Simulation summary

We ran r²SCAN+rVV10 on the (100) surface of Cu2ZnSiTeSe3 in P1 and found that its γ$_{surf}$ is 0.6 J/m2.
When TlScS$_2$ in P6$_3$/mmc is calculated with r2SCAN, the net magnetization is 0.0 μ_B/atom.
When FeCo$_5$Al$_4$ in P4/mmm is calculated with r²SCAN+DMFT at 600 K with a fixed double counting, paramagnetic, with an assumed rate for phonons, the DMFT resistivity at 600 K is 130 uOhm cm and the Seebeck coefficient S of the paramagnetic phase at T = 600 K from DMFT is -14 uV/K.
We ran r²SCANh on Rb3Nb(O2)4 in I-42m (remark: without LO-TO splitting) and found that its maximum zone-center phonon frequency (no LO-TO splitting) is 941 cm⁻¹. In the lab, it shows a highest zone-centre phonon of 838 cm⁻¹ (powder, Raman).
When CaCdSe$_2$ in P$\bar{4}$m2 is calculated with r²SCAN+rVV10, the calculated density is 4.09 g cm⁻³, the energy above the convex hull of competing phases is 206 meV atom⁻¹ and the cohesive energy of the solid is 3.56 eV atom⁻¹.
We ran r2SCAN on Heusler Rh$_2$MnGe and found that its ΔH$_f$ is -0.6 eV atom⁻¹.
We ran strained cells' stresses (r²SCAN+rVV10) on Ga$_4$SnSb$_2$Se in I$\bar{4}$2m and found that its longitudinal elastic modulus (AMSET input) is 95 GPa.
We ran r²SCAN+rVV10 on the CsAs$_2$Te$_4$(1 0 0) surface in P$\bar{1}$ (remark: perhaps lowered by a distortion) and found that its γ$_{surf}$ is 0.3 J/m2.
When Rb$_4$HfO$_4$ in P2$_1$/c is calculated with r2SCAN, the calculated band gap E$_g$ is 3.2 eV.
When CuTaO3 in C2/m is calculated with strained cells' levels (r²SCAN, without spin-orbit coupling), the hole deformation potential is 0.6 eV.
We ran r²SCAN+rVV10 on Cu$_2$CdSiS$_4$ in Pmn2$_1$ and found that its highest AO figure of merit for longitudinal acoustic waves is 5.18 10⁻¹⁵ s³/kg, its max. Brillouin FOM (n⁷p²/ρv) is 356 10⁻⁹ m² s/kg, its pressure derivative of the average refractive index (dn/dP) is 2.47 10⁻³ per GPa and its maximum stress-optic coefficient is 28.18 per TPa.
We ran r2SCAN on CaPdSi in P21/c and found that its ΔH$_f$ is -0.8 eV atom⁻¹.
We ran linear response in r²SCAN on Zr2Ni2Pd in P4/mbm and found that its EPC constant λ is 0.41.
We ran r2SCAN on PrGaC in C2/m and found that its V/N is 20 Å³/atom.
When the alpha-aluminum oxide(0001) surface is calculated with r2SCAN, the VBM depth below vacuum is 6.6 eV.
We ran r²SCAN, from the optical spectrum on Zr3Fe2Si3 in Cmcm and found that its Drude plasma frequency is 1.71 eV.
We ran r²SCAN+rVV10 on Sc$_2$RuAl$_3$ in P6$_3$/mmc and found that its calculated density is 4.41 g cm⁻³, its energy above the convex hull of competing phases is -56 meV atom⁻¹, its cohesive energy of the solid is 5.08 eV atom⁻¹ and its density of states at the Fermi level is 0.64 per eV per atom.
We ran r2SCAN on NaTbSe$_2$ in R$\bar{3}$m and found that its calculated density is 5.50 g cm⁻³ and its energy above the convex hull of competing phases is -146 meV atom⁻¹.
We ran r2SCAN on LiGe$_2$N$_3$ in Cmc2$_1$ and found that its BTE-calculated LTC along the a axis at room temperature using r2SCAN is 42.07 W m⁻¹ K⁻¹, its component of the lattice thermal conductivity tensor along b at room temperature (DFT-r2SCAN, BTE) is 53.59 W m⁻¹ K⁻¹, its κ$_L$,c(300 K) from DFT (r2SCAN) + phonon BTE is 61.84 W m⁻¹ K⁻¹, its phonon mean-free-path at a normalised accumulated thermal conductivity of 0.5 at room temperature (Peierls–Boltzmann equation, r²SCAN) is 209.2 nm, its r2SCAN-BTE orientationally averaged lattice thermal conductivity at room temperature in the isotopically pure limit is 58.52 W m⁻¹ K⁻¹ and its four-phonon scattering fraction for heat-carrying modes at room temperature from the Boltzmann transport equation with r2SCAN is 3.0 %.
We ran r²SCAN with the gap of HSE06, with independent particles on Sc$_2$GeTe$_4$ in R$\bar{3}$m and found that its Im(ñ) of the film at 193 nm is 1.61 and its thin-film refractive index (n) at λ = 193 nm is 0.90.
When Heusler Cu$_2$ZrIn is calculated with r²SCAN, from the optical spectrum, the Drude plasma frequency is 5.22 eV.
We ran r²SCAN+rVV10 on Hf$_3$C$_2$O in C2/m and found that its rigidity modulus is 169 GPa and its Young's modulus is 409 GPa.
We ran r2SCAN on Y$_2$Co$_2$NiB$_6$ in Cmmm and found that its calculated density is 6.10 g cm⁻³, its energy above the convex hull of competing phases is 25 meV atom⁻¹, its cohesive energy of the solid is 5.95 eV atom⁻¹ and its density of states at the Fermi level is 0.33 per eV per atom.
We ran r²SCAN+U on alpha-gadolinium molybdate and found that its thermal-conductivity-weighted median phonon mean free path Λ$_{50}$ at room temperature (Boltzmann transport, r2SCAN with Hubbard U) is 4.3 nm and its 4-phonon to total scattering rate ratio τ$_{4ph}$⁻¹/τ$_{tot}$⁻¹ for heat-carrying modes (phonon BTE, r2SCAN+U, 300 K) is 19.0 %.